Q: What does HSE give for a two-dimensional (2D) nanosheet of PbSb$_{2}$Te$_{4}$ (R$\bar{3}$m, rhombohedral) (1-layer slab)?
A: The ionisation energy is 5.4 eV.

Task: estimate the LAK result for Cd$_{2}$SeTe (11$\bar{2}$0) (P3m1, trigonal) (slab thickness = 8.9 Å).
Answer: ionisation energy 5.8 eV

Q: What does GGA-PBEsol give for a (110) film of Cs2PtBr6 (about 8 Å thick, with F for the outermost Br)?
A: The ionisation energy is 5.8 eV.

Q: What does GGA-PBE give for Al$_{5}$P$_{4}$As (11$\bar{2}$0) (R3m, rhombohedral) (slab thickness = 5.9 Å)?
A: The ionisation energy is 5.5 eV.

Q: What does r²SCAN give for the (11-20) surface of HgZnSe2 (R3m) (10.4 Å film)?
A: The ionisation energy is 5.7 eV.

When ZnS (phase not stated) is measured, the ionisation energy is 7.5 eV.
Task: estimate the GGA-PBEsol result for ZnS (001) (P4$_{2}$/mnm, tetragonal) (slab thickness = 7.6 Å).
Answer: ionisation energy 6.2 eV

Experimentally, CdS (phase not stated) has an ionisation energy of 6.7 eV (single crystal, (110) face, 1x1 surface).
Q: What does HSE06@PBE give for zinc-blende CdS (110) (slab thickness = 8.4 Å)?
A: The ionisation energy is 6.7 eV.

Q: What does GGA-PBEsol give for PdPtSe$_{4}$ (001) (P2$_{1}$/c, monoclinic) (slab thickness = 11.8 Å)?
A: The ionisation energy is 4.7 eV.

When KCl (Fm-3m) is measured, the ionisation energy is 8.72 eV (photoelectric threshold).
Q: What does HSE give for rock-salt KCl (110) (slab thickness = 20.3 Å)?
A: The ionisation energy is 6.8 eV.

Q: What does rVV10 give for a two-dimensional (2D) nanosheet of Cr$_{3}$InO$_{4}$Cl$_{4}$ (Pmm2, orthorhombic) (1-layer slab) (remark: doubtful)?
A: The ionisation energy is 5.8 eV.

Q: What does PBE0@PBE give for a two-dimensional (2D) nanosheet of CdMgI$_{4}$ (C2/m, monoclinic) (1-layer slab)?
A: The ionisation energy is 7.3 eV.

Q: What does r²SCAN give for the (11-20) surface of InGaAs2 (P3m1) (8.3 Å film)?
A: The ionisation energy is 5.4 eV.

Task: estimate the PBEsol+D3(BJ) result for a two-dimensional (2D) nanosheet of LiOH (P4/nmm, tetragonal) (3-layer).
Answer: ionisation energy 4.8 eV

As measured, Sb2Se3 (orthorhombic, Pbnm setting, Pnma) has an ionisation energy of 5.13 eV ((100) face, XPS valence band edge and secondary electron cut-off).
Task: estimate the HSE06@PBE result for a two-dimensional (2D) nanosheet of Sb$_{2}$Se$_{3}$ (Pnma, orthorhombic) (2-layer).
Answer: ionisation energy 5.2 eV

Task: estimate the LDA result for InYTeSe (11$\bar{2}$0) (R3m, rhombohedral) (slab thickness = 4.2 Å).
Answer: ionisation energy 5.1 eV

Task: estimate the HSE06@PBE result for thortveitite-type Cd$_{2}$As$_{2}$O$_{7}$ (110) (slab thickness = 11.1 Å).
Answer: ionisation energy 8.6 eV

Q: What does PBEsol+D3 give for tetragonal gamma-AlLiO$_{2}$ (001) (slab thickness = 4.7 Å)?
A: The ionisation energy is 6.2 eV.

Task: estimate the vdW-DF result for a two-dimensional (2D) nanosheet of PtSnS$_{4}$ (C2/m, monoclinic) (1-layer slab).
Answer: ionisation energy 6.4 eV

Q: What does r²SCAN give for scheelite-type YAsO$_{4}$ (001) (slab thickness = 5.6 Å)?
A: The ionisation energy is 7.7 eV.

Task: estimate the r²SCAN result for a two-dimensional (2D) nanosheet of PtSe$_{2}$.
Answer: ionisation energy 6.0 eV

Q: What does GGA-PBEsol give for Zn$_{2}$MgS$_{3}$ (11$\bar{2}$0) (P3m1, trigonal) (slab thickness = 3.9 Å)?
A: The ionisation energy is 6.2 eV.

Task: estimate the GGA-PBE result for GaAlN$_{2}$ (11$\bar{2}$0) (P3m1, trigonal) (slab thickness = 7.9 Å).
Answer: ionisation energy 5.7 eV

In experiments on InSb (F-43m), the ionisation energy is 4.77 eV.
Q: What does PW91 give for wurtzite InSb (10$\bar{1}$0) (P6$_{3}$mc, hexagonal) (slab thickness = 12.0 Å)?
A: The ionisation energy is 4.4 eV.

Task: estimate the PBE+D3(BJ) result for a sheet of WSSe (R3m) (1 layer) (remark: doubtful).
Answer: ionisation energy 5.7 eV

Q: What does GGA-PBEsol give for AlLaH$_{6}$ (11$\bar{2}$0) (R$\bar{3}$m, rhombohedral) (slab thickness = 16.1 Å)?
A: The ionisation energy is 5.3 eV.

Task: estimate the LDA result for a two-dimensional (2D) nanosheet of TiHf$_{2}$S$_{3}$Se$_{3}$ (Cm, monoclinic) (2-layer).
Answer: ionisation energy 5.8 eV

Q: What does HSE03 give for a two-dimensional (2D) nanosheet of PtS$_{2}$ (P$\bar{3}$m1, trigonal) (2-layer)?
A: The ionisation energy is 6.0 eV.

Q: What does HSE06@PBE give for ZnMg$_{2}$STe$_{2}$ (11$\bar{2}$0) (P3m1, trigonal) (slab thickness = 6.5 Å)?
A: The ionisation energy is 6.2 eV.

Task: estimate the GGA-PBE result for InYB$_{2}$N$_{4}$ (010) (Cm, monoclinic) (slab thickness = 5.8 Å).
Answer: ionisation energy 4.3 eV

Q: What does WC give for Sn$_{2}$CdTe$_{3}$ (10$\bar{1}$0) (P$\bar{3}$m1, trigonal) (slab thickness = 11.6 Å)?
A: The ionisation energy is 4.6 eV.

Task: estimate the HSE result for GeSc$_{2}$Te$_{4}$ (100) (I$\bar{4}$m2, tetragonal) (slab thickness = 11.7 Å).
Answer: ionisation energy 5.1 eV

Q: What does HSE06@PBE give for a two-dimensional (2D) nanosheet of As$_{2}$Se$_{3}$ (C2/m, monoclinic) (1-layer slab)?
A: The ionisation energy is 5.4 eV.